DFT results

Calculations on Co4VTa (F-43m) (-3.6% uniaxial strain parallel to [001]) with LDA yield a calculated VBM–CBM gap of 0.00 eV.
With B3LYP, we obtain for In2AlAs2Sb (P3m1) (at 1 GPa) (remark: doubtful: the run may have ended in a false, metastable or unconverged electronic or spin state) a calculated VBM–CBM gap of 0.35 eV.
Calculations on ordered W0.75Mo0.25S2 (P-6m2) with rev-vdW-DF2 yield a calculated VBM–CBM gap of 0.79 eV. Experiment gives W0.75Mo0.25S2 (alloy, P63/mmc) an optical gap of 1.9 eV (1 layer, reflectance contrast at room temperature).
Calculations on In3GaP3As (Pmm2) (+2.4% biaxial strain in the (001) plane) with LDA yield a calculated VBM–CBM gap of 0.19 eV.
Calculations on GaIn3BN5 (R3m) with PBE yield a calculated VBM–CBM gap of 0.15 eV.
With PBEsol, we obtain for Al2Ga2NSb3 (Pm) a calculated VBM–CBM gap of 0.00 eV.
With PBEsol, we obtain for Al5CuSe8 (F-43m) a calculated VBM–CBM gap of 0.66 eV.
With rSCAN, we obtain for ordered SnSSe0.25Te0.75 (R3m) a calculated VBM–CBM gap of 0.00 eV.
With MS2, we obtain for Sn4AsF4Cl (Cm) (+3% (010) biaxial strain) a calculated VBM–CBM gap of 0.64 eV.
With GLLB-SC, we obtain for a sheet of MgCdCl4 (+2% uniaxial strain in its plane, at right angles to a shortest lattice vector) a calculated VBM–CBM gap of 7.22 eV.
With TASK, we obtain for YInN2 (R-3m) a calculated VBM–CBM gap of 2.76 eV.
With PBE, we obtain for LiHg (P-6m2) a calculated VBM–CBM gap of 0.00 eV.
Calculations on HgBa2Ca2Pd3O8 (P4/mmm) with LAK yield a calculated VBM–CBM gap of 0.00 eV.
Calculations on GaYInScN4 (P2/m) (+1.6% uniaxial strain parallel to [100]) with LDA (VWN) yield a calculated VBM–CBM gap of 0.17 eV.
Calculations on ordered ZnSn0.5Ge0.5O3 (R3) (-3% (0001) biaxial strain) with HSE06@PBE yield a calculated VBM–CBM gap of 3.07 eV.
Calculations on Ruddlesden–Popper FeSr2O3F with PBEsol yield a calculated VBM–CBM gap of 0.00 eV.